Simulation summary

r2SCAN meta-GGA predicts that Pb5Hf4ZrO15 (R3c, No. 161) has a theoretical Eg of 3.5 eV. HSE06 hybrid DFT predicts that GaAlTe2 (P63mc) has a theoretical Eg of 1.2 eV. HSE06 hybrid DFT predicts that SrPdS2 (I4_1/amd, No. 141) has a theoretical Eg of 1.9 eV. HSE06 hybrid DFT gives Ca2Hg3CdO6 (C2/m, No. 12) a theoretical Eg of 3.3 eV. HSE06 hybrid DFT predicts that MgScReN4 (Cmcm) has a theoretical Eg of 2.3 eV. HSE06 hybrid DFT gives SrZn3Te4 (I-42m, No. 121) a theoretical Eg of 1.9 eV. HSE06 hybrid DFT gives ThHf2Se6 (P-31m, No. 162) a theoretical Eg of 1.9 eV. r2SCAN+rVV10 predicts that Cs2KSiF7 (P4/mbm) has a theoretical Eg of 6.4 eV. HSE06 hybrid DFT gives CrB-type SrGe (Cmcm) a theoretical Eg of 0.0 eV. HSE06 hybrid DFT gives Ta2Ga5Al (I-4m2, No. 119) a theoretical Eg of 0.0 eV. PBE0 predicts that brannerite CeTi2O6 has a theoretical Eg of 4.6 eV. When it is measured, the band gap is 2.7 eV. r2SCAN meta-GGA predicts that La4Ta2O11 (P4_2/n, No. 86) has a theoretical Eg of 4.3 eV. HSE06 hybrid DFT predicts that BaSr2As2S6 (Cc) has a theoretical Eg of 3.0 eV. HSE06 hybrid DFT gives SbO2(NO3) (P2_1/c, No. 14) a theoretical Eg of 3.9 eV. B3LYP predicts that Ca3C3Se (P-6m2) has a theoretical Eg of 2.4 eV. HSE06 hybrid DFT gives Ca2CuCl5 (P-1, No. 2) a theoretical Eg of 4.7 eV. HSE06 hybrid DFT gives VMnP (Pnma, No. 62) a theoretical Eg of 0.0 eV. HSE06 hybrid DFT gives Li2Ga2TiGeO8 (P2_12_12_1, No. 19) a theoretical Eg of 5.0 eV. HSE06 hybrid DFT gives CaMo2O7 (P21) a theoretical Eg of 5.3 eV. HSE06 hybrid DFT gives cesium auride (Fm-3m, No. 225) a theoretical Eg of 2.4 eV. In the lab, CsAu (Pm-3m) shows a band gap of 2.5 eV. HSE06 hybrid DFT predicts that kesterite-type copper zinc germanium sulfide has a theoretical Eg of 2.0 eV. In experiments on it, the band gap is 2.07 eV (300 K, optical transmission). r2SCAN meta-GGA predicts that LaUS2 (P4/nmm, No. 129) has a theoretical Eg of 0.0 eV. r2SCAN+rVV10 gives RbNbTe2 (P6_3/mmc, No. 194) a theoretical Eg of 0.8 eV. DFT (PBEsol) predicts that antiperovskite La3InN has a theoretical Eg of 0.0 eV.